DFT results

GGA-PBE run on Au4CdCs2S4 (space group Ibam, #72) finished: volume = 29.1 Å³ per atom
GGA-PBEsol run on CuO6Pb2Tl2 (space group I4/mmm, #139) finished: density of states within about 0.4 eV of the Fermi level = 0.093 states/eV per atom
GGA-PBEsol run on Fe2MnNi6Pd3 (space group Pmm2, #25) finished: lattice constant a = 3.610 Å, lattice constant b = 3.626 Å, lattice constant c = 10.91 Å, density = 9.750 g/cm³, mean distance to the nearest neighbour = 2.543 Å, shortest distance from Mn to its first shell of neighbours = 2.558 Å
MACE-MPA-0 (machine-learned potential) run on Ag3In3Ni4 (space group P2/m, #10) finished: lowest optical phonon at the zone centre (negative if imaginary) = 29.26 cm⁻¹
HSE06@PBE run on rocksalt BaSe (space group Fm-3m, #225), (001) plane strained biaxially by +0.75% finished: theoretical smallest direct gap = 2.981 eV [expt.: unstrained BaSe (NaCl type, Fm-3m): smallest direct gap = 3.66 eV (single crystal, 2 K, direct gap at X point)]
GGA-PBEsol run on EuMnCoAs2 (space group I-4m2), -1.2% uniaxial strain along [110] finished: mean transverse strain = 0.501 %
SevenNet-0 (machine-learned potential) run on NTa (space group Fm-3m, #225), using the CrN cell parameters (remark: without LO-TO splitting) finished: top optical phonon = 644 cm⁻¹
rev-vdW-DF2 run on PdS2Te2Zr (space group P2/m, #10) (remark: doubtful: it includes the strain energy of another functional's geometry) finished: energy of formation = -0.68 eV per atom
PET-MAD-S 1.6 (machine-learned potential) run on zincblende NY finished: bulk modulus = 113 GPa
r2SCAN meta-GGA run on cubic CaO3Ti (space group Pm-3m, #221) finished: volume = 11.4 Å³ per atom [expt.: CaO3Ti (Pnma): volume = 11.18 Å³/atom (diffraction)]
GGA-PBEsol run on Se4SnTa, sheet, uniaxially strained by -3% along a shortest lattice vector finished: lattice constant a = 3.505 Å, lattice constant b = 6.803 Å, mean distance to the nearest neighbour = 2.603 Å, height between the outermost atoms = 3.156 Å, shortest distance from Ta to its first shell of neighbours = 2.575 Å, longest distance from Ta to its first shell of neighbours = 2.584 Å
BLYP run on ordered Zr0.5Hf0.5SiO4 (space group Imm2, #44) finished: hole mass (harmonic mean over directions) = 1.775 m_e
r2SCAN meta-GGA run on AgCu2Sn (space group Pm, #6), under uniaxial strain of +2.4% in the [001] direction finished: density of states within about 0.2 eV of the Fermi level = 0.226 states/eV per atom, uniaxial stress, positive in tension = 1.181 GPa
GGA-PBEsol run on Sr2VSnS6 (space group P-3m1), at 6 GPa finished: volume = 19.8 Å³ per atom
r2SCAN meta-GGA run on ordered ScIn0.5Ga0.5O3 (space group Cm, #8), under uniaxial strain of +1.5% in the [010] direction finished: mean electron mass = 0.46 electron masses
DFT-LDA run on AgGaTe2 (space group R3m, #160) finished: volume = 24.0 Å³ per atom [expt.: AgGaTe2 (I-42d): volume = 29.51 Å³/atom (diffraction)]
GGA-PBE run on NbO6RuSr2 (space group P4/mmm, #123), +2% strain along [110], no Poisson relaxation finished: density of states within about 0.2 eV of the Fermi level = 0.250 states/eV per atom, largest spin moment on one atom = 0.908 μB, energy relative to the unstrained cell = 4.026 meV/atom, uniaxial stress, positive in tension = 5.289 GPa
TPSS run on O9PbSr2Ti3 (space group P4/mmm, #123), 8 GPa finished: mean electron mass = 0.59 electron masses
MACE-MPA-0 (machine-learned potential) run on C2CrN2Nb3 (space group P-6m2, #187) (remark: not the ground state) finished: lowest optical phonon at the zone centre (negative if imaginary) = -80.39 cm⁻¹
HSE06@PBE run on Se2W, sheet finished: theoretical smallest direct gap = 2.263 eV
GGA-PBE run on bcc Fe (space group Im-3m) finished: elastic constant C12 = 148.6 GPa, elastic constant C44 = 98.22 GPa, largest spin moment on one atom = 2.276 μB, Poisson's ratio (Hill average) = 0.312, longitudinal speed of sound in a polycrystal = 6.046 km/s, transverse speed of sound in a polycrystal = 3.158 km/s [expt.: C12 = 138.1 GPa (bcc), C44 = 116 GPa (bcc, 250 K), ordered moment = 2.22 μB (bcc, for Fe, polarised neutron diffraction), Poisson's ratio = 0.29 (polycrystal, 295 K), longitudinal speed of sound = 5900 m/s (typical value), transverse speed of sound = 3.24 km/s (α, 298 K)]
DFT-LDA run on In2SbBi (space group P4mm), at 1.5 GPa (remark: doubtful) finished: mean Fermi velocity = 6.713 10⁵ m/s
optB88-vdW run on TiSeTe (space group P-6m2) finished: density of states within about 0.2 eV of the Fermi level = 0.533 states/eV per atom
optB88-vdW run on AsF8Ta (space group Cmmm, #65), 1 GPa (remark: doubtful) finished: hole mass (harmonic mean over directions) = 2.607 m_e